formula; space group; case; experimental value; functional; remark; result
tetragonal Sr-Ca compound Sr3Ca4; No. 139; -; -; PET-MAD-S 1.6 (machine-learned potential); doubtful: it relaxed to a cell whose proportions differ from the given one's by over 8%; "elastic stiffness constant C44 16.34 GPa; Poisson's ratio (Voigt–Reuss–Hill average) 0.293; aggregate compressional wave velocity VP 3.425 km/s; aggregate shear-wave velocity VS 1.855 km/s; elastic-constant Debye temperature TD 169.3 K"
orthorhombic ordered Cd0.5Hg0.5S; No. 26; substitutional As on the S site (site 2 of 2), 1 out of 16; -; AM05; doubtful: it includes the strain energy of another functional's geometry; substitutional energy 1.99 eV
tetragonal zirconium titanium chromium nitride Zr2Ti2CrN5; No. 107; -; -; MS-B86bl; "not the ground state; doubtful: it includes the strain energy of another functional's geometry"; formation energy per atom -1.36 eV/atom
half-Heusler TiPtGe; No. 216; -; -; PBEsol+DMFT; -; "highest long-lived on-site d-electron moment in the paramagnetic (PM) phase 0.000 Bohr magnetons; largest instantaneous d-shell magnetic moment 1.573 Bohr magnetons"
rhombohedral UB2C; No. 166; -; -; DFT-HSE06; -; "average DOS within approximately ±0.4 eV of the Fermi level 0.302 states/eV per atom; spin polarization near the Fermi level 37.24 %; max. atomic spin moment ms 1.741 Bohr magnetons"
LuPb2; I4/mmm; (101) surface, 10.9 Å film; -; DFT-r2SCAN; -; "average nearest-neighbor distance 3.225 Å; height difference between the highest and lowest nuclei in the film 9.430 Å; separation of the closest pair of atoms 3.181 Å"
AlB2-type tantalum diboride; No. 191; -; -; DFT (LDA); -; average DOS within approximately ±0.4 eV of the Fermi level 0.330 states/eV per atom
Ga5P3As2; Cm; (010) surface, 7.8 Å film; bulk GaAs0.4P0.6 (alloy, F-43m): band gap = 2.1 eV (300 K); BEEF-vdW; -; computed energy gap 1.27 eV
Hf2ZrV2Se10; C2/m; sheet, 1 layer; -; DFT (LDA); -; net magnetization 0.15 Bohr magnetons per atom
UReB4; Cmmm; (010) surface, 9.3 Å film; -; DFT-r2SCAN; -; average DOS within approximately ±0.2 eV of the Fermi level 0.627 states/eV per atom
monoclinic CuC4N2H4Cl2; No. 12; -; -; r2SCAN+D3(BJ)-ATM; -; net magnetization 0.08 Bohr magnetons per atom
orthorhombic Ba-Ag-Cu compound Ba4Ag3Cu; No. 25; neutral Ba monovacancy (next to 3 Ag and 4 Cu), 32 atoms per supercell, pure elements as reference; -; r2SCAN+SOC; doubtful: it includes the strain energy of another functional's geometry; formation energy 1.55 eV
PtPd5; C2/m; -; -; DFT-r2SCAN; -; "cell parameter a 4.794 Å; b-axis lattice constant 8.299 Å; unit-cell parameter c 4.786 Å; calculated density 13.45 g/cc; average nearest-neighbor distance 2.755 Å; β (conventional cell) 109.5 °"
monoclinic titanium dichloride; No. 12; 2D slab, layer count 1; -; HSEsol; -; computed energy gap 0.99 eV
monoclinic tantalum titanium silicide TaTi2Si3; No. 10; -; -; DFT-PBEsol; -; average DOS within approximately ±0.4 eV of the Fermi level 0.579 states/eV per atom
KTlPb2Br6; R3; Cl substituting for Br (site 1 of 2), 1 in 18; -; HSE12s; -; "computed largest eigenvalue gap in the neighborhood of the Fermi level 3.148 eV; computed E_LUMO − E_HOMO 3.148 eV"
orthorhombic zirconium niobium molybdenum sulfide ZrNb2MoS8; No. 44; -; -; rVV10; -; "cell parameter a 3.379 Å; b-axis lattice constant 24.48 Å; unit-cell parameter c 5.909 Å"
C40 molybdenum disilicide; -; -; -; HISS; -; "computed largest eigenvalue gap in the neighborhood of the Fermi level 0.648 eV; computed E_LUMO − E_HOMO 0.648 eV"
rhombohedral ThOHCl; No. 166; -; -; rVV10; -; "hole eff. mass (directional harmonic avg.) 0.892 m₀; Hill shear modulus 30.84 GPa; E_VRH 76.91 GPa; elastic stiffness constant C11 173.3 GPa; elastic stiffness constant C12 47.21 GPa"
tetragonal Rh-Pt-Ga compound RhPtGa4; No. 123; substitutional Pb on the Ga site, 1 out of 16; -; OFR2; -; average DOS within approximately ±0.4 eV of the Fermi level 0.453 states/eV per atom
(010)-oriented rhombohedral Hg2Zn3Se4Te surface; No. 160; 4.2 Å thin film; -; r2SCAN+D4; doubtful: it includes the strain energy of another functional's geometry; surface energy 0.29 J/m^2
monoclinic hafnium tin selenide HfSnSe4; No. 11; -; -; r2SCAN+D3(BJ); -; computed minimum direct energy gap 1.214 eV
Ti3InN; C2/m; Pb substituting for In, 1 in 6; -; DFT-HSE06; doubtful: it includes the strain energy of another functional's geometry; substitutional energy 0.31 eV
(0001)-oriented trigonal hafnium indium nitride Hf6In2N surface; No. 164; 15.3 Å thin film; -; DFT (LDA); -; average DOS within approximately ±0.2 eV of the Fermi level 1.208 states/eV per atom
LaMn2SiN; Cmcm; -; -; DFT-r2SCAN; "not the ground state; doubtful: it includes the strain energy of another functional's geometry"; formation energy per atom -0.72 eV/atom
tetragonal Sc-Au-Cu compound Sc5AuCu4; No. 123; -; -; DFT-PBEsol; -; bulk modulus 101 GPa
D0a Cu3Al; -; -; -; DFT-PBEsol; -; average DOS within approximately ±0.4 eV of the Fermi level 0.306 states/eV per atom
rhombohedral mercury manganese fluoride HgMnF6; No. 148; neutral Mn monovacancy, 32 atoms per supercell, pure elements as reference; -; r2SCAN+rVV10; doubtful; formation energy 15.38 eV
Ru-Co compound Ru2Co3; -; (001)-oriented slab, thickness ≈ 13 Å, indexed as {110} in the underlying cubic cell, Ir substituted for the outermost Ru; -; PBEsol+SOC; -; "average DOS within approximately ±0.2 eV of the Fermi level 1.523 states/eV per atom; max. atomic spin moment ms 1.464 Bohr magnetons; maximum absolute site-resolved orbital moment m_orb 0.086 Bohr magnetons"
rhombohedral Sr-Ga compound Sr5Ga9; No. 166; substitutional Y on the Sr site (16-fold site), 1 out of 10; -; DFT-PBEsol; -; average DOS within approximately ±0.4 eV of the Fermi level 0.396 states/eV per atom
tetragonal Ag-Cu compound Ag6Cu; No. 139; neutral Cu-on-Ag antisite defect (site 2 of 3), 35-atom supercell, Cu-rich conditions; -; DFT-PBEsol; -; formation energy 0.39 eV
rhombohedral Ag-Cu-Al compound Ag2CuAl2; No. 160; neutral Cu monovacancy, supercell of 35 atoms; -; r2SCAN+SOC; -; average DOS within approximately ±0.4 eV of the Fermi level 0.296 states/eV per atom